formula, symmetry, case, method, remark, heat of formation [eV per atom], experiment
tetragonal Ta2NaLiO6, "P4/mmm, #123", -, SevenNet-l3i5+D3(BJ) (machine-learned potential), -, -2.63, -
orthorhombic TaKO3, "Cmcm, #63", -, PW91, -, -2.60, "TaKO3 (perovskite, Pm-3m): formation enthalpy -1408 kJ/mol (powder, calorimetry)"
orthorhombic PtPdSTe, "Pmm2, #25", -, SevenNet-0 (machine-learned potential), -, -0.34, -
tetragonal InZn2AgSe4, "I-42m, #121", -, PBE, doubtful: it includes the strain energy of another functional's geometry, -0.53, -
tetragonal SnZrBa2O6, "P4/mmm, #123", -, PBEsol, -, -2.83, -
hexagonal V3Ti3GeSi2, "P-6, #174", -, PBEsol, -, -0.62, -
Ti6VC2N5, R3m, -, PET-OMat-S (machine-learned potential), -, -1.42, -
monoclinic VS2O6, "P21/c, #14", -, PBE+U, -, -1.85, -
rhombohedral SnIn3Au2, "R-3m, #166", "R-3m configuration, 25% heteroatomic pairs", r²SCAN+SOC, doubtful: it includes the strain energy of another functional's geometry, -0.27, -
rhombohedral Ga3BiSe2Te4, "R3m, #160", -, rev-vdW-DF2, -, -0.23, -
Ti3Pd3GeSi2, P-62m, -, AM05, -, -0.84, -
monoclinic FeBiSc2O6, "Cm, #8", -, LDA, doubtful: it includes the strain energy of another functional's geometry, -2.48, -
cubic GeTi2O4, "Fd-3m, #227", -, PBE, -, -2.20, -
hexagonal SnPdAu2, "P-6m2, #187", -, PBE, -, 0.08, -
chalcopyrite SnZnP2, "I-42d, #122", -, PET-OMat-S (machine-learned potential), -, -0.21, "formation enthalpy -86.6 kJ/mol, or -0.224 eV/atom"
orthorhombic Ni4GeSi, "Pmmn, #59", -, MACE-MPA-0 (machine-learned potential), -, -0.39, -
rhombohedral AlNi2Ti2Sb, "R3m, #160", -, PBEsol, -, -0.60, -
NiSi, Fm-3m, -, PBEsol, -, -0.04, NiSi (Pnma): formation enthalpy -89.6 kJ/mol (298 K)
AgCuAl, I4mm, -, PBE, -, -0.10, -
orthorhombic WTa3Se8, "Cmmm, #65", -, rSCAN, doubtful: it includes the strain energy of another functional's geometry, -0.58, -
trigonal V2Tl4O7, "P-3m1, #164", -, r2SCAN, -, -1.87, -
rhombohedral PbSiAs2, "R3m, #160", -, r²SCAN+D3(BJ), -, 0.05, -
cubic PtFe, "Pm-3m, #221", -, r2SCAN, not the ground state, -0.18, PtFe (P4/mmm): formation enthalpy -45.9 kJ/mol (give or take 0.02)
monoclinic Pb2SiC, "Cm, #8", -, PBEsol, -, 0.71, -